monoclinic GeSiO4 (#4), (001)-oriented surface, 14.0 Å thin film
functional: LDA
ionization potential: 8.20 eV

rhombohedral InAlPAs (#160), (11-20)-oriented surface, 4.1 Å thin film
functional: revPBE
ionization potential: 5.50 eV

chalcopyrite LiInTe2 (I-42d), (110) surface, 4.6 Å film
functional: PBE
ionization potential: 5.57 eV

Ca3SSe2 (P-6m2), (11-20) surface, 6.1 Å film
functional: revPBE+D3(BJ)
ionization potential: 4.40 eV

cadmium selenide, thin (110)-oriented layer, ≈8 Å thick, Se → S substitution at the outermost Se sites
functional: PBE
ionization potential: 5.27 eV

rhombohedral In4AlP3Sb2 (#160), (010)-oriented surface, 4.3 Å thin film
functional: PBE
ionization potential: 5.11 eV

monoclinic SnPt2SSe5 (#8), 2D form, 1 ML
functional: vdW-DF-cx
remark: doubtful
ionization potential: 5.57 eV

tetragonal Cs2PdI6 (#139), (100)-oriented surface, 4.6 Å thin film
functional: r2SCAN
ionization potential: 5.98 eV

rubidium borohydride, thin (001)-oriented layer, ~10 Å thick, indexed on the ordered crystal's axes, outermost H replaced by F
functional: HSE06
ionization potential: 7.43 eV

zinc-blende gallium arsenide (#216), (110)-oriented surface, 12.1 Å thin film
functional: PBE+D3(BJ)
ionization potential: 4.88 eV
lab value: ionisation energy 5.56 eV ((110) face)

monoclinic CdMnCl4 (#12), 2D form, 1 ML
functional: rev-vdW-DF2
ionization potential: 6.56 eV

stishovite (SiO2) (P42/mnm), (001) surface, 16.2 Å film
functional: HSE06@PBE
ionization potential: 8.13 eV
lab value: SiO2 (amorphous): ionisation energy 9.4 eV

Bi4Sb2Te3S6, 2D form
functional: PBEsol
ionization potential: 5.56 eV

TiO2 (Pnma), (001) surface, 4.5 Å film
functional: PBEsol
ionization potential: 6.41 eV
lab value: TiO2 (P42/mnm): ionisation energy 7.36 eV (single crystal, (001) face, photoelectron spectroscopy)

InGaAsSb (R3m), (11-20) surface, 4.4 Å film
functional: PBEsol+D3
ionization potential: 4.98 eV

orthorhombic SiGe (#51), (001)-oriented surface, 5.5 Å slab, dangling bonds saturated with H
functional: MS2
ionization potential: 5.52 eV